DFT results

beta-NiMn, (001) plane strained biaxially by -2% by LDA → net magnetic moment 2.2 μB/atom
tetragonal ordered BaHf₀.₅Zr₀.₅N₂ in P4mm, #99 by MACE-MPA-0 (machine-learned potential) → elastic constant C44 36.51 GPa
trigonal SbGe₂BiSe₅ in P3m1, #156 by rev-vdW-DF2 → density of states within about 0.2 eV of the Fermi level 0.125 states/eV per atom
orthorhombic AgMnSnO₄ in Pmc2₁, #26 by r²SCAN → largest spin moment on one atom 3.770 μB
trigonal Se in P3₁21, #152, (0001) plane strained biaxially by -1.5% by PET-OMat-S+D3(BJ) (machine-learned potential) → lowest optical phonon at the zone centre (negative if imaginary) 116.2 cm⁻¹
trigonal Cs₂MnNiI₆ in P3̄m1, #164 by GGA-PBEsol → net magnetic moment 0.3 μB/atom
cubic VCoSi in F4̄3m, #216, (001) plane strained biaxially by -1% by GGA-PBE → hole mass (harmonic mean over directions) 0.682 m_e, energy relative to the unstrained cell 2.943 meV/atom, mean in-plane stress, positive in tension -3.561 GPa
body-centered cubic Ni by SevenNet-l3i5 (machine-learned potential) (remark: doubtful: the cell is unstable against strain in DFT) → elastic constant C11 195.9 GPa, elastic constant C12 240.4 GPa, elastic constant C44 146.5 GPa
tetragonal Ba₂Mn₂OSe₂F₂ in I4/mmm, #139, spin-paired calculation by HSEsol → calculated band gap 0.0 eV
ferroelectric LiTaO₃ in R3c, #161, +1% [112̄0] uniaxial strain by GGA-PBEsol → volume 11 Å³/atom; vs experiment: unstrained LiTaO3 (R3c): volume 10.56 Å³/atom (diffraction)
La2FeSnO6 in Fm-3m, at 10 GPa by GGA-PBE → density of states within about 0.2 eV of the Fermi level 0.591 states/eV per atom, spin polarisation near the Fermi level -93.90 %, largest spin moment on one atom 3.315 μB
theta-Fe₃C, +1% [001] uniaxial strain by SevenNet-0 (machine-learned potential) → volume 10 Å³/atom; vs experiment: unstrained Fe3C (Pnma): volume 9.66 Å³/atom (20 K, diffraction)
orthorhombic ordered In₀.₂₅Al₀.₇₅Sb in Pmm2, #25, (100) plane strained biaxially by -2.25% by GGA-PBE → volume 31 Å³/atom
In2FeAlO6 in C2/m by GGA-PBEsol → volume 10 Å³/atom
rhombohedral Mn₂PI in R3̄m, #166, in the unit cell of Mn₂PBr by r²SCAN → net magnetic moment 1.5 μB/atom
monoclinic AgGaSeTe in Cc, #9 by GGA-PBEsol → density 5.913 g/cm³, mean distance to the nearest neighbour 2.528 Å, lattice constant a 8.618 Å, lattice constant b 8.619 Å, lattice constant c 7.149 Å, β of the conventional cell 125.6 °